Computed values

HSEsol predicts that the CoRuCaSi2 (100) surface (I-4m2) (d_slab = 10.0 Å) (remark: doubtful: it includes the strain energy of another functional's geometry) has a specific surface energy of 2.2 J/m^2.

PBEsol predicts that PbAgBr3 (Pm) has a calculated maximum bandgap in the neighbourhood of the Fermi energy of 2.128 eV and a calculated occupied-unoccupied gap of 2.128 eV.

HSE06 gives a (110)-oriented film of Al2NiTa (around 8 Å in thickness, indices relative to the ordered structure's axes, outermost Al exchanged for Ti) a workfunction of 4.5 eV.

HSE06 predicts that a W(Ti) center in Fe3Ti2Sc (P4/mmm) (on 1 of 8 sublattice sites) has a density of electronic states g(E) within roughly 0.4 eV on either side of the Fermi level of 0.180 states/eV per atom.

LDA gives BiSnCa2O6 (R3) a density of electronic states g(E) within roughly 0.4 eV on either side of the Fermi level of 0.227 states/eV per atom.

r2SCAN gives GaAlIn3SbAs4 (Cm) an average distance from Ga to its 4 nearest neighbors of 2.537 Å and an average distance from Al to its 4 nearest neighbors of 2.489 Å.

rMS-RPBEl gives Au3Pt2Y3 (P31m) a density of electronic states g(E) within roughly 0.4 eV on either side of the Fermi level of 0.541 states/eV per atom.

r2SCAN+D3(BJ) gives WMo3Te8 (Pm) an enthalpy of formation of -0.2 eV atom⁻¹.

r2SCAN+SOC predicts that the In2SrI4 (100) surface (C2/m) (d_slab = 6.1 Å) has a specific surface energy of 0.1 J/m^2.

mBEEF predicts that Cd4MgS5 (I-4m2) has a calculated E_g of 2.2 eV.

r2SCAN gives a Cu(Fe) center (next to 1 Fe, 7 Ru and 6 V) in Fe3Ru3V2 (R3m) (on 1 of 12 sublattice sites) (remark: doubtful) an energy of substitution of 0.6 eV.

LDA predicts that Mn4W2GeSi (P4/mmm) has a density of electronic states g(E) within roughly 0.4 eV on either side of the Fermi level of 0.587 states/eV per atom.

HSE06 predicts that Ni substituting for Cu (site 1 of 4) in Mg3YCu8 (Cm) (1 in 24) (remark: doubtful: it includes the strain energy of another functional's geometry) has an energy of substitution of -0.2 eV.

HISS predicts that the (110) surface of CoNiCu (P4mm) (6.9 Å film) has a workfunction of 4.2 eV.

MS-PBEl predicts that NbTa2Hf2C5 (I4/mmm) has a density of electronic states g(E) within roughly 0.4 eV on either side of the Fermi level of 0.285 states/eV per atom.

r2SCAN gives Ga6Y6Se2S (C2/m) an enthalpy of formation of -1.4 eV atom⁻¹.

PET-OMat-S (machine-learned potential) predicts that the VHf4N4 (110) surface (I4/m) (d_slab = 9.8 Å) has a specific surface energy of 2.3 J/m^2.

PBEsol+DMFT predicts that a Mn(Si) center (site 2 of 4) in 8H-SiC (x_Mn = 12.5%) has a maximum dynamically screened moment of a d shell in the paramagnetic state of 2.202 μ_B and a largest equal-time local magnetic moment of any d shell of 2.726 μ_B.

PBEsol gives MnSc2S4 (I41/amd) (remark: not the ground state) a highest spin moment of any atom of 4.098 μ_B. In experiments on MnSc2S4 (cubic spinel, Fd-3m), the ordered moment is 5.27 μB (single crystal, for Mn, 1.38 K, single-crystal neutron diffraction refinement).

HSE06 gives ZnO (Pnma) a calculated E_g of 2.5 eV. Experiment gives ZnO (P63mc) a band gap of 3.2 eV (bulk).

r2SCAN gives a Sr(Ba) center (site 2 of 2) in Bi2Ba2O7 (Imma) (on 1 of 8 sublattice sites) a calculated maximum bandgap in the neighbourhood of the Fermi energy of 0.545 eV and a calculated occupied-unoccupied gap of 0.545 eV.

MACE-MPA-0 (machine-learned potential) gives a Cd(Pd) center (next to 2 Al, 7 Pd and 4 Sc) in AlPd5Sc2 (Pbam) (on 1 of 20 sublattice sites) an energy of substitution of 1.7 eV.

r2SCAN+D3(BJ) gives an isolated sheet of W2HfO8 (P-3m1) (1 ML) an energy of cleavage of 0.5 J/m^2.

AM05 predicts that a Ba(Rb) center in CaRbH2F (P4/mmm) (on 1 of 6 sublattice sites) (remark: doubtful) has a total magnetization of the cell of 0.332 μ_B and a highest spin moment of any atom of 0.018 μ_B.